compound  space group  case  expt.  functional  result
tetragonal WIr₂In  No. 123  -  -  LDA  average DOS within approximately ±0.2 eV of the Fermi level 0.423 states/eV per atom; average electron speed at the Fermi level 7.121 10⁵ m/s
rhombohedral Co₂Ge₂STe₃  No. 160  -  -  r²SCAN  density 6.276 g cm⁻³; mean nearest-neighbour (NN) spacing 2.487 Å; unit cell dimension a 3.724 Å; mean distance between the Co site and its first-shell neighbors 2.422 Å
hexagonal trititanium aluminide  No. 194  -  volume = 16.72 Å³/atom (300 K, diffraction)  r²SCAN  volume per atom 16.6 Å3/atom
BeOsGe  I4mm  -  -  TM  formation energy -0.27 eV per atom
tetragonal NiZnAs  No. 129  -  -  GGA-PBEsol  room-temperature resistivity 20.8 μΩ cm
monoclinic Ba₂LaBiO₆  No. 12  -  -  GGA-PBEsol  static dielectric constant ε0 25.0
rhombohedral Ca₃Zn₃BiSb₂H₃  No. 146  -  -  GGA-PBEsol  polycrystalline longitudinal sound velocity 4.034 km/s; speed of sound (shear waves, polycrystal) 2.352 km/s; Debye temperature (elastic) 289.8 K
trigonal LaScNi₂Sn₂  No. 164  at 2 gigapascals  -  r2SCAN+SOC  average DOS within approximately ±0.2 eV of the Fermi level 0.416 states/eV per atom
hexagonal Ir₆Ge₂Si  No. 174  -  -  GGA-PBEsol  density 16.96 g cm⁻³; mean nearest-neighbour (NN) spacing 2.424 Å; unit cell dimension a 6.308 Å; c lattice constant 3.768 Å; mean distance between the Ir site and its first-shell neighbors 2.684 Å
1T-silicon ditelluride  No. 164  biaxially strained by +1.2% in the (0001) plane  -  HSE  theoretical E_gap 0.00 eV
KMgCuSe2  P2/c  at 6 GPa  -  DSH  theoretical E_gap 3.76 eV
rhombohedral Sc₂SnSb  No. 166  -  -  LDA  stiffness matrix element C13 63.64 GPa; stiffness matrix element C33 106.5 GPa; stiffness matrix element C44 56.84 GPa; Poisson's ratio (Hill) 0.342; polycrystalline longitudinal sound velocity 4.293 km/s; speed of sound (shear waves, polycrystal) 2.105 km/s